With TM, we obtain for Sr2TiAlO6 (Fm-3m) a formation energy of -3.06 eV per atom.

Calculations on PtSn (P63/mmc) (constrained to the TiSn lattice) with r²SCAN (remark: without LO-TO splitting) yield a highest zone-center phonon of 138 cm⁻¹.

Calculations on BaBiO2Br (I4mm) with GGA-PBEsol (remark: without LO-TO splitting) yield a highest zone-center phonon of 409 cm⁻¹.

With HISS+SOC, we obtain for niobium diarsenide (C2/m) (remark: doubtful: so small a gap may close between the k-points) a computed band gap of 0.02 eV. When it is measured, the band gap is 0 eV (a metal, no gap).

Calculations on carbon subsulfide (Cmce) (at 1 GPa) with optPBE-vdW yield a volume of 19.9 Å³ per atom.

With r²SCAN+D3(BJ), we obtain for Nb2O2IBr3 (P1) a volume of 24.0 Å³ per atom.

With PET-OMat-S (machine-learned potential), we obtain for TiAg2 (I4/mmm) (remark: without LO-TO splitting) a highest zone-center phonon of 211 cm⁻¹.

Calculations on AcKSe2 (R-3m) (-3% equibiaxial strain in (0001), other strain components zero) with RS-DDH yield a computed band gap of 3.63 eV.

Calculations on In3GaSb2As2 (P3m1) with r²SCAN (remark: without LO-TO splitting) yield a highest zone-center phonon of 239 cm⁻¹.

With HSE, we obtain for MgTaN2 (I41/amd) a volume of 10.1 Å³ per atom.

Calculations on GaPOS3 (P1) (+1.2% axial strain in the [001] direction) with HSE yield a computed smallest direct gap of 4.253 eV.

Calculations on RbAlC2O6 (R-3) with SevenNet-0 (machine-learned potential) yield a formation energy of -1.97 eV per atom.